Simulation summary

crystal, space group, case, expt., theory, volume [Å³ per atom]
palladium(II) chloride (PdCl2), #71, -, PdCl2 (Pnnm): volume 23.33 Å³/atom (diffraction), r²SCAN+rVV10, 22.9
Li6SeS2, P-62m, -, -, GGA-PBE, 15.2
Al2SeS2, C2/m, -, -, HSE06 hybrid DFT, 19.8
HfIrGe, P-62m, -, -, r2SCAN meta-GGA, 16.4
InCr3V2S8, Cm, -, -, r2SCAN meta-GGA, 18.4
Li2AgP, #194, -, -, r²SCAN+rVV10, 16.6
LuIr3B2, #191, -, -, GGA-PBE, 13.4
KOH·4H2O, #8, -, KH9O5 (P21/c): volume 9.34 Å³/atom (diffraction), optB86b-vdW, 8.1
apatite-type Pb5(AsO4)3Cl, -, -, volume 15.95 Å³/atom (diffraction), r²SCAN+rVV10, 15.9
RbAlSi3O8, #9, -, -, r2SCAN meta-GGA, 16.6
CeNi4In, #216, -, -, r2SCAN meta-GGA, 14.5
(P4N4Br8)(Br2)2, P-1, -, -, r²SCAN+D4, 28.2
cobalt trifluoride (CoF3), #87, -, CoF3 (R-3c): volume 12.09 Å³/atom (diffraction), r²SCAN+U, 12.9
Na2LiCoO4, #2, -, -, r2SCAN meta-GGA, 9.7
ThCo3Cu2, #160, -, -, r2SCAN meta-GGA, 14.7
ZnFeTi2O6, P1, -, -, r²SCAN+U, 10.5
KZnP, P63/mmc, -, volume 24.48 Å³/atom (diffraction), r2SCAN meta-GGA, 24.1
Mg2NiRu3Sn2, R3m, -, -, r2SCAN meta-GGA, 15.2
Cs2CuBi, Cmcm, -, -, GGA-PBE, 44.1
NaFe(AsO4)F, C2/c, -, -, r²SCAN+U, 12.1
Rb2CuMnCl6, #127, -, -, r²SCAN+rVV10, 24.0
BaGa2Se4, Cccm, -, -, GGA-PBE, 30.1
U3CS, #156, -, -, r2SCAN meta-GGA, 18.5
Li2ZnO2, #139, spin-paired calculation, -, r2SCAN meta-GGA, 10.3
NiCoSe2, #115, -, -, r2SCAN meta-GGA, 19.2
MnGaF5, #15, -, -, r²SCAN+U+rVV10, 12.6
IrSeI, #156, -, -, optB86b-vdW, 24.1
Au2ReCl6, #13, -, -, r²SCAN+rVV10, 24.4
PrCo4B4, #86, -, -, GGA-PBE, 10.6
epsilon-ditungsten carbide, -, -, -, r2SCAN meta-GGA, 12.5
CeCu3Os4O12, #204, -, -, r²SCAN+U, 10.7
RbNaGa2Te4, C222, -, -, HSEsol, 31.6